Computed values

compound, symmetry, system, functional, volume per atom [Å³ per atom], measured
GeP₄SnZn₂, "I4̄, no. 82", -, HISS, 21.0, -
chalcopyrite AgAlS2, I-42d, +2.4% biaxial strain in the (110) plane, HSE06 hybrid DFT, 21.9, unstrained AgAlS2 (I-42d): volume 20.80 Å³/atom (diffraction)
MgO₆Rh₂, "P3̄1m, no. 162", -, DFT (PBEsol), 10.6, -
NbVS3Te, P3m1, -, SCAN+rVV10, 20.3, -
GeP₂, "Pa3̄, no. 205", -, HSE06 hybrid DFT, 17.3, -
CTaTi₂, "P6₃/mmc, no. 194", -, HSE06 hybrid DFT, 14.2, -
B₄Ga₃P₇, "I4̄m2, no. 119", (100) in-plane biaxial strain of -2%, HSE06 hybrid DFT, 14.5, -
AgF₆Te, "Fm3̄m, no. 225", (111) in-plane biaxial strain of +2.4%, HSE06 hybrid DFT, 21.0, -
GaZn₅Zr, "P4/mmm, no. 123", -, r2SCAN meta-GGA, 17.0, -
SrAuSb, P-6m2, +1.6% uniaxial strain along [11-20], DFT (PBEsol), 27.5, unstrained SrAuSb (P63/mmc): volume 27.40 Å³/atom (diffraction)
O₅Ta₂, "Cmmm, no. 65", Cmmm symmetry prior to relaxation, DFT (PBEsol), 13.8, O5Ta2 (Pmmm): volume 12.73 Å³/atom (diffraction)
AgNi₂Sn, "P4/mmm, no. 123", -, DFT (PBEsol), 14.2, -